DFT results

Cs₂O₈P₂Ti (Pnma) | r2SCAN | cell volume per atom: 18.2 Å³/atom; vs experimental value: volume 17.80 Å³/atom (293 K, diffraction)
Al₂O₁₁Se₄ (Pc) | r2SCAN | average Al Bader charge: 2.60 e | average Se Bader charge: 2.16 e | average O Bader charge: -1.26 e